DFT results

When Sr2SCl2 [P-3m1] is calculated with r²SCAN+D3(BJ) (remark: doubtful: it relaxed to a cell whose proportions differ from the given one's by over 8%), the computed smallest direct gap is 4.471 eV. We ran DFT-HSE06 on GeHfO3 [R3m] and found that its computed smallest direct gap is 4.777 eV. We ran DFT-HSE06 on B6PAs3Sb2 [P3m1] and found that its computed smallest direct gap is 1.909 eV. Experimentally, unstrained In2O3 (bixbyite, Ia-3) has an optical gap of 3.71 eV. We ran HSE12s on bixbyite In$_2$O$_3$ ((001)-plane biaxial strain: +2.4%) and found that its computed smallest direct gap is 2.717 eV. We ran DFT-r2SCAN on ordered Ga$_{0.5}$Al$_{0.5}$As$_{0.75}$Sb$_{0.25}$ [C2, monoclinic] ((001)-plane biaxial strain: -2%) and found that its computed smallest direct gap is 1.222 eV. We ran PBEsol+D3 on InAl3Sb4 [Pmm2] (+1.6% uniaxial strain along [100], other dimensions held) and found that its computed smallest direct gap is 0.990 eV. We ran r²SCAN0+SOC on ordered Rb$_{0.5}$K$_{0.5}$Br [R$\bar{3}$m, rhombohedral] and found that its computed smallest direct gap is 6.370 eV. We ran PBE0 on BeZn$_3$S$_4$ [R3m, rhombohedral] (under uniaxial strain of +1.6% in the [1$\bar{1}$00] direction) and found that its computed smallest direct gap is 4.440 eV. When NaSiH [P2$_1$/m, monoclinic] is calculated with DFT-r2SCAN, the computed smallest direct gap is 0.630 eV. We ran DFT-HSE06 on Ga$_2$Al$_5$P$_7$ [R3m, rhombohedral] (lattice fixed to that of Ga$_2$Al$_5$As$_7$) and found that its computed smallest direct gap is 2.398 eV. We ran TASK on NaRa$_2$O$_6$Br [Fm$\bar{3}$m, cubic] ((001)-plane biaxial strain: -0.5%) and found that its computed smallest direct gap is 2.289 eV. Experimentally, BP (F-43m) has a smallest direct gap of 4.25 eV (film, photo- and electroreflectance). When wurtzite BP is calculated with GW (G0W0 from HSE06), the computed smallest direct gap is 3.932 eV. When AuTlBr$_4$ [C2/m, monoclinic] ((010)-plane biaxial strain: -2.25%) is calculated with DFT-HSE06, the computed smallest direct gap is 1.538 eV. When Li$_4$HF$_3$ [Pm$\bar{3}$m, cubic] (sheared by +0.75% between the [110] and [001] axes) is calculated with DD-r²SCANH, the computed smallest direct gap is 11.49 eV. When RbKAgTiOF$_5$ [Imm2, orthorhombic] is calculated with v2-sregTM, the computed smallest direct gap is 2.809 eV. In the lab, unstrained InSb (zincblende, F-43m) shows a band gap of 0.18 eV (298 K). When wurtzite InSb [P6$_3$mc, hexagonal] (sheared by +4.5% between the [0001] and [1$\bar{1}$00] axes) is calculated with TPSS (remark: doubtful: the gap is so narrow that the bands may be crossed or inverted), the computed smallest direct gap is 0.069 eV.